Computed values

| Crystal | Symmetry | Case | Method | Remark | Result | measured |
|---|---|---|---|---|---|---|
| rhombohedral LaAlO3 | R-3c | - | M05 | - | theoretical largest eigenvalue gap in the neighborhood of the Fermi level 6.175 eV; theoretical HOMO-LUMO gap 6.175 eV | band gap 5.6 eV (perovskite) |
| Al4P2AsSb | I-4 | - | PBEsol0 | - | theoretical largest eigenvalue gap in the neighborhood of the Fermi level 2.399 eV; theoretical HOMO-LUMO gap 2.399 eV | - |
| YAuO2 | R-3m | neutral Y interstitial, 28-atom cell | DFT (LDA) | - | theoretical largest eigenvalue gap in the neighborhood of the Fermi level 0.434 eV; theoretical HOMO-LUMO gap 0.000 eV | - |
| zeta-Nb2O5 | - | zirconium-for-niobium substitution (Zr_{Nb}), 1 out of 8 | TPSSh | - | theoretical largest eigenvalue gap in the neighborhood of the Fermi level 2.346 eV; theoretical HOMO-LUMO gap 1.475 eV; total spin moment per cell 1 μB; maximum local spin moment 0.614 μB | undoped Nb2O5 (phase not stated): band gap 3.4 eV (approximate) |
| monoclinic Mg3CdSn2O8 | C2/m | niobium-for-tin substitution (Nb_{Sn}), 1 out of 4 | HISS | doubtful | theoretical largest eigenvalue gap in the neighborhood of the Fermi level 2.066 eV | - |
| KBiSe2 | R3m | neutral Se vacancy (site 1 of 2), 28-atom cell | DFT (r2SCAN) | - | theoretical largest eigenvalue gap in the neighborhood of the Fermi level 1.095 eV; theoretical HOMO-LUMO gap 1.095 eV | undoped KBiSe2 (R-3m): band gap 1.09 eV (powder, diffuse reflectance) |
| triclinic Ga8TeSe3S4 | P1 | bromine-for-selenium substitution (Br_{Se}) (site 2 of 3), 1 out of 6 | mBEEF | - | theoretical largest eigenvalue gap in the neighborhood of the Fermi level 0.780 eV; theoretical HOMO-LUMO gap 0.000 eV | - |
| orthorhombic Ba3ZrTi2O9 | Amm2 | neutral vacant oxygen site (Va_{O}) (next to 2 Ti), 30-atom simulation cell | hybrid DFT (HSE06) | - | theoretical largest eigenvalue gap in the neighborhood of the Fermi level 3.113 eV; theoretical HOMO-LUMO gap 0.436 eV | - |
| tetragonal Fr2TaOCl5 | I4mm | bromine-for-chlorine substitution (Br_{Cl}) (site 2 of 2), 1 out of 20 | hybrid DFT (HSE06) | - | theoretical largest eigenvalue gap in the neighborhood of the Fermi level 4.043 eV; theoretical HOMO-LUMO gap 4.043 eV | - |
| hexagonal BaNiO3 | P63mc | lead-for-nickel substitution (Pb_{Ni}), 1 out of 6 | hybrid DFT (HSE06) | - | theoretical largest eigenvalue gap in the neighborhood of the Fermi level 3.226 eV; theoretical HOMO-LUMO gap 3.226 eV | - |
| Th3P4-type Hf3N4 | - | palladium-for-hafnium substitution (Pd_{Hf}), 1 out of 12 | hybrid DFT (HSE06) | - | theoretical largest eigenvalue gap in the neighborhood of the Fermi level 0.540 eV; theoretical HOMO-LUMO gap 0.000 eV | undoped Hf3N4 (I-43d): band gap 1.8 eV (at an unstated temperature, by x-ray absorption and emission) |
| rhombohedral BiAlO3 | - | Ir substituting for Bi, 12.5% Ir | HSE12 | - | theoretical largest eigenvalue gap in the neighborhood of the Fermi level 4.077 eV; theoretical HOMO-LUMO gap 4.077 eV | - |
| NaCaVO4 | Cmcm | - | hybrid DFT (HSE06) | - | theoretical largest eigenvalue gap in the neighborhood of the Fermi level 5.451 eV; theoretical HOMO-LUMO gap 5.451 eV | - |
| tetragonal Ac3O4I | P4/mmm | neutral xenon at an interstitial site (Xe_{i}), 32-atom simulation cell | DFT (LDA) | - | theoretical largest eigenvalue gap in the neighborhood of the Fermi level 2.523 eV; theoretical HOMO-LUMO gap 2.523 eV | - |
| monoclinic Rb2CoI4 | P21/m | neutral iodine self-interstitial (I_{i}), 28-atom simulation cell | DFT-PBEsol | doubtful | theoretical largest eigenvalue gap in the neighborhood of the Fermi level 0.275 eV | - |
| rhombohedral Mg3ZnGe2O8 | R-3m | silicon-for-germanium substitution (Si_{Ge}), 1 out of 4 | GW (G₀W₀@HSE06) | - | theoretical largest eigenvalue gap in the neighborhood of the Fermi level 5.920 eV; theoretical HOMO-LUMO gap 5.920 eV | - |
| tetragonal MgCdZn2S4 | I-42m | copper-for-zinc substitution (Cu_{Zn}), 1 out of 8 | PBEsol+D3 | doubtful: the moment doesn't fit the electron count, so bands are partly filled on this k-mesh | theoretical largest eigenvalue gap in the neighborhood of the Fermi level 1.848 eV; theoretical HOMO-LUMO gap 0.000 eV | - |
| Cu2ZnSiS4 | Pmn21 | Ta substituting for Zn, 1 in 4 | mBEEF | - | theoretical largest eigenvalue gap in the neighborhood of the Fermi level 1.051 eV; theoretical HOMO-LUMO gap 0.492 eV | undoped Cu2ZnSiS4 (orthorhombic wurtz-stannite, Pmn21): optical gap 3.25 eV (optical band edge) |
| YSc3C2S2 | P3m1 | neutral C vacancy (next to 3 Sc and 3 Y), 32-atom cell | hybrid DFT (HSE06) | - | theoretical largest eigenvalue gap in the neighborhood of the Fermi level 0.502 eV; theoretical HOMO-LUMO gap 0.000 eV | - |
| tetragonal Li2MgGeTe4 | I-4 | neutral vacant germanium site (Va_{Ge}), 32-atom simulation cell | DD-r²SCANH | - | theoretical largest eigenvalue gap in the neighborhood of the Fermi level 1.474 eV; theoretical HOMO-LUMO gap 1.474 eV | - |
| monoclinic HfTi2GeO8 | Pm | - | GW (G₀W₀@r²SCAN) | - | theoretical largest eigenvalue gap in the neighborhood of the Fermi level 5.226 eV; theoretical HOMO-LUMO gap 5.226 eV | - |
| Sr2BN2F | Pnma | S substituting for N (6-fold site), 1 in 16 | r²SCANh | - | theoretical largest eigenvalue gap in the neighborhood of the Fermi level 1.824 eV; theoretical HOMO-LUMO gap 1.824 eV; total spin moment per cell 1 μB; maximum local spin moment 0.195 μB | - |
| HfSnSSe3 | P3m1 | neutral S-on-Se antisite (site 1 of 6), 36-atom cell | B1WC | - | theoretical largest eigenvalue gap in the neighborhood of the Fermi level 1.084 eV; theoretical HOMO-LUMO gap 1.084 eV | - |
| triclinic RbMnI3 | P-1 | neutral vacant iodine site (Va_{I}) (2-fold site), 30-atom simulation cell | DD-RSH-CAM | doubtful | theoretical largest eigenvalue gap in the neighborhood of the Fermi level 3.103 eV | - |
| LiNbO2 | P63/mmc | - | vdW-DF-cx | - | theoretical largest eigenvalue gap in the neighborhood of the Fermi level 1.649 eV; theoretical HOMO-LUMO gap 1.649 eV | - |
| triclinic MgBeCd2Te4 | P1 | - | hybrid DFT (HSE06) | - | theoretical largest eigenvalue gap in the neighborhood of the Fermi level 2.213 eV; theoretical HOMO-LUMO gap 2.213 eV | - |
| triclinic Hf3ZrS2Se6 | P1 | neutral vacant selenium site (Va_{Se}) (site 4 of 4), 36-atom simulation cell | TM | - | theoretical largest eigenvalue gap in the neighborhood of the Fermi level 0.943 eV; theoretical HOMO-LUMO gap 0.000 eV | - |
| Mn2CuAs2O8 | P-1 | - | vdW-DF2 | - | theoretical largest eigenvalue gap in the neighborhood of the Fermi level 0.551 eV; theoretical HOMO-LUMO gap 0.111 eV | - |
| Y2CrMnO6 | P21/c | neutral Cr-on-Y antisite, 40-atom cell | hybrid DFT (HSE06) | not the ground state | theoretical largest eigenvalue gap in the neighborhood of the Fermi level 2.187 eV; theoretical HOMO-LUMO gap 2.187 eV; total spin moment per cell 31 μB; maximum local spin moment 3.487 μB | - |
| monoclinic Ag2SiTe3 | Cm | - | hybrid DFT (HSE06) | - | theoretical largest eigenvalue gap in the neighborhood of the Fermi level 1.298 eV; theoretical HOMO-LUMO gap 1.298 eV | - |
| rhombohedral YLuO3 | R3c | - | hybrid DFT (HSE06) | - | theoretical largest eigenvalue gap in the neighborhood of the Fermi level 6.034 eV; theoretical HOMO-LUMO gap 6.034 eV | - |
| orthorhombic MoSTe | Pnma | - | HSE03 | - | theoretical largest eigenvalue gap in the neighborhood of the Fermi level 1.129 eV; theoretical HOMO-LUMO gap 1.129 eV | - |